| Formula | Space group | Case | Theory | Remark | ΔH_f [eV atom⁻¹] | measured |
|---|---|---|---|---|---|---|
| orthorhombic AlB5P6 | Amm2 | - | PBE+D3(BJ) | - | 0.16 | - |
| rhombohedral Sn7MgO8 | R3m | - | vdW-DF-C09 | - | -1.50 | - |
| trigonal NbMoS2Se2 | P3m1 | - | r2SCAN+rVV10 | doubtful: it includes the strain energy of another functional's geometry | -0.97 | - |
| rhombohedral MgZnSn2O6 | R3 | - | SevenNet-l3i5 (machine-learned potential) | - | -1.80 | - |
| monoclinic TaNb5N6 | C2/m | - | DFT-LDA | - | -1.43 | - |
| SiZrCrN3 | P3m1 | - | MACE-MPA-0 (machine-learned potential) | - | -0.70 | - |
| tantalum diselenide (TaSe2) | - | 2D sheet | GGA-PBE | - | -0.82 | - |
| CrP3O9 | Cc | - | PBE+U | - | -2.60 | - |
| monoclinic TiTa2NbC4 | Cm | - | GGA-PBE | doubtful: it includes the strain energy of another functional's geometry | -0.73 | - |
| tetragonal NiCoSi2 | P4/mmm | - | GGA-PBEsol | - | -0.47 | - |
| orthorhombic Cs2Sn2Cl3Br3 | Pmmm | - | GGA-PBE | - | -1.41 | - |
| PbS | P63mc | - | GGA-PBEsol | doubtful: it includes the strain energy of another functional's geometry | -0.50 | PbS (Fm-3m): formation enthalpy = -100.4 kJ/mol (298 K) |
| tetragonal Sr2ZrSi2O8 | P4bm | - | GGA-PBE | - | -2.98 | - |
| monoclinic Li3V3NiO8 | C2 | - | PBE+U | - | -2.28 | - |
| orthorhombic In3P2As | Imm2 | - | PET-OMat-S (machine-learned potential) | - | -0.23 | - |
| In3Ga5N8 | P3m1 | - | PET-OMAD-S+D3(BJ) (machine-learned potential) | - | -0.38 | - |
| monoclinic ordered W0.5Mo0.5O3 | P21 | - | r2SCAN meta-GGA | doubtful: it includes the strain energy of another functional's geometry | -2.19 | - |
| orthorhombic Mg6CdZnSe8 | Cmmm | - | DFT-LDA | - | -1.07 | - |
| monoclinic ZnAl2P2I2 | C2 | - | r2SCAN meta-GGA | doubtful: it includes the strain energy of another functional's geometry | -0.45 | - |
| TiPtAl2 | Pmn21 | - | PET-OMat-S (machine-learned potential) | - | -0.71 | - |
| orthorhombic strontium titanate (SrTiO3) | Amm2 | - | SevenNet-l3i5 (machine-learned potential) | - | -3.15 | SrTiO3 (perovskite, Pm-3m): formation enthalpy = -397 kcal/mol (298 K) |
| cesium silver indium chloride double perovskite | - | - | r2SCAN meta-GGA | - | -1.69 | - |
| monoclinic ordered IrSi0.25Ge0.75 | Pm | - | DFT-LDA | - | -0.39 | - |
| cubic AgAu2Ga | F-43m | - | GGA-PBE | doubtful: it includes the strain energy of another functional's geometry | -0.03 | - |
| full-Heusler MnFe2Ge | - | - | GGA-PBEsol | not the ground state | -0.16 | - |
| orthorhombic ordered Hf0.5Ti0.5O2 | Pmmn | - | GGA-PBE | - | -3.11 | HfTiO4 (orthorhombic alpha-PbO2 type, disordered, Pbcn): formation enthalpy = -2034 kJ/mol (powder, 298 K, oxide-melt solution calorimetry with tabulated oxide enthalpies) |
| Al7As2Sb5 | R3m | - | GGA-PBE | - | -0.23 | - |
| orthorhombic RuNiPd | Fmm2 | - | GGA-PBE | - | 0.30 | - |
| tetragonal LiScNb2O6 | P4/mmm | - | PW91 | - | -2.59 | - |
| tetragonal Cd2ZnSSe2 | I-4m2 | - | SevenNet-l3i5 (machine-learned potential) | - | -0.66 | - |
| ZnSiSe3 | - | 2D sheet | MACE-MPA-0 (machine-learned potential) | - | -0.27 | - |
| trigonal ordered Sn0.125Si0.875C | P3m1 | - | WC | doubtful: it includes the strain energy of another functional's geometry | -0.06 | - |